Calculated properties

cubic FeNi [Pm-3m] was studied in SCAN, where its density of states within about 0.2 eV of the Fermi energy equals 1.270 states/eV per atom, its mean carrier speed at the Fermi energy equals 3.235 10⁵ m/s, its spin polarization around the Fermi energy equals -77.71 % and its maximum local spin moment equals 3.095 μ_B. In experiments on Fe0.5Ni0.5 (alloy, Fm-3m), the ordered moment is 2.54 μB (single crystal, for Fe, 300 K, disordered, neutron scattering). cubic Ca2SbPO6 [Fm-3m] was studied in SevenNet-0 (machine-learned potential), where its volume equals 12.5 A^3/atom. tetragonal ordered Sn0.25Si0.75 [P-4m2] was studied in GGA-PBEsol, where its crystal density equals 3.627 g/cm^3, its ⟨d_NN⟩ equals 2.432 Å, its a-axis lattice constant equals 4.025 Å, its c-axis length equals 5.737 Å and its average of the 4 shortest interatomic distances from the Sn site equals 2.556 Å. Within GW (G₀W₀@PBE), NaCl-type sodium iodide is found to have a calculated VBM–CBM gap of 5.57 eV. In experiments on it, the band gap is 6.0 eV. tetragonal MnFePtNi5 [P4/mmm] ((100) biaxial strain, ε_∥ = -1.5%, ε_⊥ = 0) was studied in GGA-PBEsol, where its density of states within about 0.2 eV of the Fermi energy equals 0.846 states/eV per atom, its spin polarization around the Fermi energy equals -21.66 %, its maximum local spin moment equals 3.094 μ_B and its average in-plane stress (σ_xx + σ_yy)/2 (tensile > 0) equals -7.774 GPa. Within rVV10, hexagonal ordered In0.5Ga0.5Te [P-6m2] ((0001) biaxial strain, ε_∥ = +1.6%, ε_⊥ = 0) is found to have a calculated VBM–CBM gap of 0.00 eV. Within rigid-ion Morse (force field), orthorhombic GeSi2O6 [C222] (biaxial ε_∥ = -1.2%, (001) plane) is found to have a strain energy E_s of 1.770 meV atom⁻¹ and an average in-plane stress (σ_xx + σ_yy)/2 (tensile > 0) of -1.595 GPa. Within GGA-PBE, monoclinic Ti4Nb4C5 [Cm] (biaxial ε_∥ = +2.4%, (001) plane) is found to have a density of states within about 0.4 eV of the Fermi energy of 0.485 states/eV per atom, a strain energy E_s of 15.62 meV atom⁻¹ and an average in-plane stress (σ_xx + σ_yy)/2 (tensile > 0) of 7.868 GPa. rhombohedral MgSnCTe [R3m] was studied in GGA-PBEsol, where its volume equals 24.1 A^3/atom. ilmenite-type zinc metastannate [R-3] was studied in HSE, where its calculated VBM–CBM gap equals 2.96 eV. Experiment gives ZnSnO3 (R-3) a band gap of 3.7 eV (powder, optical absorption). alpha-germanium monotelluride (uniaxial strain ε = +0.5% along [11-20]) was studied in GGA-PBEsol, where its calculated direct gap E_g,dir equals 0.511 eV. Within r2SCAN+D3(BJ), cubic Na3SI [Pm-3m] (starting from the Pm-3m structure) is found to have a heat of formation of -1.41 eV per atom.